DFT results

cesium copper carbide (CsCuC2) in P4/mmm, tetragonal was studied in vdW-DF3-opt2 (remark: without LO-TO splitting), where its highest-frequency Γ mode without LO–TO splitting equals 1961 1/cm. When CsCuC2 (P42/mmc) is measured, the highest zone-centre phonon is 1945 cm⁻¹ (powder, Raman).
intermetallic CaZn2La in Fm-3m, cubic was studied in r2SCAN+D4, where its average volume per atom equals 25 Å^3/atom.
intermetallic Ir10CoNi in I4/mmm, tetragonal was studied in DFT-r2SCAN, where its density of states N(E) averaged over approximately EF ± 0.4 eV equals 0.918 states/eV per atom, its spin polarization around the Fermi energy equals -0.07 %, its max. Γ phonon freq. (computed cell) equals 255.4 1/cm, its maximum site-projected spin moment equals 2.121 μ_B and its excess enthalpy over a mechanical mixture of P4/mmm Ir5Ni and P4/mmm Ir5Co equals -8.613 meV atom⁻¹.
Within DFT-PBEsol, potassium tantalum ruthenium oxide (K2TaRuO6) in Fm-3m, cubic (remark: not the ground state) is found to have a calculated band-gap energy of 0.0 eV.
Within DFT-r2SCAN, Pb4CdS5 in I4/m is found to have a harmonic average of the effective mass of holes over crystal directions of 0.356 m₀.
Within DFT-PBEsol, Co2SbAsSe2 in P21 (on the lattice of Co2SbAsS2) (remark: without LO-TO splitting) is found to have a highest-frequency Γ mode without LO–TO splitting of 359 1/cm.
Ge2Bi2Se5 in R3m was studied in rVV10, where its E_f equals -0.3 eV/atom.
Hf5S3Se5Te2 in P3m1, trigonal (+4.5% equibiaxial strain in (0001), other strain components zero) was studied in DFT (LDA), where its density of states N(E) averaged over approximately EF ± 0.4 eV equals 0.207 states/eV per atom.